Simulation summary

r²SCAN gives the (10$\bar{1}$0) surface plane of Rh$_{2}$Pt$_{7}$ [P$\bar{3}$1m, trigonal] (4.1 Å film) a surface energy per unit area of 2.27 J/m^2. PBEsol gives the (100) surface of CsNaPtAs2 [Cmcm] (10.2 Å film) a workfunction of 1.94 eV. HSE06+D3(BJ) gives the neutral point defect $\mathrm{v_{Te}}$ (site 2 of 3) in HfZr$_{2}$Se$_{3}$Te$_{3}$ [P3m1, trigonal] (36-atom cell) an electronic DOS in a window of about ±0.4 eV centered on the Fermi energy of 0.214 states/eV per atom. PBEsol predicts that Cu$_{4}$Hg$_{2}$Si$_{2}$Te$_{3}$S$_{5}$ [Pm, monoclinic] has a volume of 21.8 Å^3/atom. HSE06 predicts that orthorhombic perovskite MgTiO3 [Pnma] has a volume of 9.8 Å^3/atom. In the lab, MgTiO3 (R-3) shows a volume of 10.25 Å³/atom (diffraction). PBEsol gives Hf substituting for W (next to 11 Pd and 1 W) in W3Pd13 [Amm2] (1 in 6) an electronic DOS in a window of about ±0.4 eV centered on the Fermi energy of 0.733 states/eV per atom. r2SCAN-L predicts that Ge5Se6 [C2/m] has an E$_{f}$ of -0.15 eV atom⁻¹. MS1 predicts that the point defect $\mathrm{Zn_{Ga}}$ in ordered In$_{0.5}$Ga$_{0.5}$Sn [P4/mmm, tetragonal] (1 in 8) (remark: doubtful: the cells may differ in a second way, such as a distortion that only some of them made, so their differences needn't come from the stated change) has an electronic DOS in a window of about ±0.4 eV centered on the Fermi energy of 0.460 states/eV per atom. HSE06 gives the (10$\bar{1}$0) surface plane of ScZnIn [P$\bar{6}$2m, hexagonal] (6.6 Å film) a calculated E$_{g}$ of 0.00 eV. rMS-RPBEl gives Ta3Re3S11Cl [P1] (middle pair) an electronic DOS in a window of about ±0.4 eV centered on the Fermi energy of 0.272 states/eV per atom. PBEsol gives the point defect $\mathrm{Zn_{Ir}}$ (next to 1 Cr and 11 Ir) in CrIr$_{8}$ [I4/mmm, tetragonal] (1 in 24) a ΔE$_{sub}$ of 0.47 eV. r²SCAN predicts that In$_{3}$Bi$_{3}$Te$_{2}$Se$_{4}$ [P1, triclinic] has a bulk modulus K of 21 GPa.